- Cu16Ta3Nb12WO48 (space group No. 5): DFT (r2SCAN) (remark: the magnetic order is undecided) maximum local magnetic moment 0.16 μB, magnetization 0.01 T, lowest energy among non-FM spin configurations, referenced to FM 0.0 meV per magnetic atom
- Bi3HfGeTa11O36 (space group No. 1): r²SCANh (remark: with spin-orbit coupling) ΔE vs. competing phases 46 meV/atom
- Ni2ZrAl (space group Fm-3m), (331) surface, no spin: DFT (r2SCAN) surface energy σ 2.00 J/m2
- Sc5C2O3 (space group No. 12): DFT (r2SCAN) B_0 180 GPa
- AgI (space group No. 62): HSE06+D3 atomic volume 28.7 Å3/atom [lab value: AgI (P6mm): volume 34.45 Å³/atom (diffraction)]
- ScTa2WC4 (001) (space group No. 123): DFT (r2SCAN) surface energy σ 1.35 J/m2
- Tb3Ni4P4 (space group No. 71): DFT (r2SCAN) heat of formation -1.25 eV atom⁻¹
- La2RuRhGe2 (space group No. 115): DFT (PBEsol) B_0 80 GPa
- Li2V7Si4S16 (space group No. 6): r²SCAN+rVV10 B_0 69 GPa
- Se4S (space group P3221): G₀W₀@r²SCAN (with r²SCAN's spin-orbit coupling added) theoretical direct QP gap (G₀W₀+SOC) 2.61 eV, theoretical difference between the direct and fundamental band gaps (G0W0+SOC) 0.21 eV
- GaCr2O5 (space group No. 63): r²SCAN+rVV10 shear modulus μ 80 GPa, Young modulus 213 GPa
- Nb5GaGe3 (space group P63/mcm), (11-20) surface: DFT (r2SCAN) WF 4.26 eV
- ReTeS (space group No. 216): an optimally tuned hybrid (PBE-based) optimally tuned short-range exact-exchange fraction 18.6 %, spread of the Wannier function used for tuning 3.60 Å²
- Mg2FeIr2 (001) (space group No. 12): DFT (r2SCAN) surface energy σ 1.09 J/m2
- orthorhombic SrSnO3 (space group Pnma): DFT (r2SCAN) magnetization M 0.00 μB per atom
- Ti5AlBi3 (space group No. 193): DFT (r2SCAN) shear modulus μ 60 GPa, Young modulus 151 GPa
- PbBiO2Cl (space group Cmcm), (130) surface: DFT (r2SCAN) surface energy σ 0.37 J/m2
- Rb6Cu3MnTa2Se4S8 (space group Fddd): hybrid DFT (HSE06) theoretical E_g (direct) 0.75 eV, theoretical band-gap energy (incl. SOC) 0.75 eV
- Ag2MgSn2Cl8 (space group No. 2): r²SCAN+rVV10 ρ_calc 4.09 g/cm3, ΔE vs. competing phases 38 meV/atom, cohesive energy per atom 3.21 eV atom⁻¹
- TaO2F (space group No. 123): hybrid DFT (HSE06) theoretical electronic band gap 4.44 eV [lab value: TaO2F (Pm-3m): optical gap 4.1 eV (powder, diffuse reflectance)]
- Ti4Os5Ge (space group P21/m), (111) surface: DFT (r2SCAN) surface energy σ 3.11 J/m2
- CaZr3N3H (space group No. 221): DFT (r2SCAN) (remark: the magnetic order is undecided) maximum local magnetic moment 0.13 μB, magnetization 0.12 T, magnitude of the spin polarization at the Fermi level 11 %, lowest energy among non-FM spin configurations, referenced to FM 2 meV per magnetic atom
- Ba3Ir2O9 (space group No. 166): DFT (r2SCAN) heat of formation -1.90 eV atom⁻¹
- Ag8Cu8Al16GeS31 (space group Cm): r²SCANh atomic volume 19.8 Å3/atom